LDA predicts that In2NOSc4Zr2 (No. 139) has a volume of 16.8 Å³/atom.
Measurements on Ga2Se3 (β, Cc) find a band gap of 2.04 eV (77 K, indirect, electroabsorption). HSE06 gives orthorhombic Ga2Se3 (Imm2) a calculated band gap of 1.60 eV.
PBEsol predicts that ordered Ti0.5Zr0.5S0.5Se1.5 (No. 156) has a density of states within about 0.2 eV of the Fermi level of 0.178 states/eV per atom.
PET-OMat-S (machine-learned potential) gives MgLu2N (P63/mmc) a volume of 20.3 Å³/atom.
PET-OMat-S (machine-learned potential) gives ordered Mg0.75Cd0.25S0.25Te0.75 (No. 160) (remark: without LO-TO splitting) a highest zone-center phonon of 286 cm-1.
r2SCAN predicts that CsRb3TeHI (Imm2) (+3% shear strain between [100] and [010]) has a mean distance to the nearest neighbour of 3.208 Å, a shortest distance from Te to its first shell of neighbours of 3.608 Å and a longest distance from Te to its first shell of neighbours of 4.047 Å.
When AuGeLa (P63mc) is measured, the volume is 23.45 Å³/atom (diffraction). HISS+SOC gives AuGeLa (No. 187) a volume of 23.9 Å³/atom.
EV93 predicts that BeLiSb (No. 186) has a calculated band gap of 0.84 eV.
PBEsol gives AgBr3I2Tl4 (No. 12) a bulk modulus of 16 GPa.
HSE06 gives AgAsCs2 (No. 63) a calculated smallest direct gap of 1.670 eV.
HSEsol predicts that Ta3Mo5 (Fmmm) has a density of states within about 0.2 eV of the Fermi level of 0.398 states/eV per atom.
PBEsol gives SrCa2Al2As4 (C2/m) a formation energy of -0.89 eV/atom.
TASK gives ordered In0.8Ga0.2N (No. 82) an electron effective mass of 0.07 m_e.
When unstrained NbTe2 (C2/m) is measured, the volume is 26.20 Å³/atom (diffraction). vdW-DF-cx predicts that 1T-NbTe2 (-1.5% uniaxial strain along [1-100]) has a volume of 25.6 Å³/atom.
r2SCAN predicts that CGeSi4Sn2 (No. 35) has a density of states within about 0.4 eV of the Fermi level of 0.114 states/eV per atom, a highest zone-centre vibration of the computed cell of 549.4 cm⁻¹ and an energy of mixing from Sn2Si5C and Sn2Ge5C in the Cmm2 structure of -9.956 meV/atom.
PBEsol predicts that AuBa2Cu (No. 194) has a transverse speed of sound in a polycrystal of 1.165 km/s and an elastic Debye temperature of 117.4 K.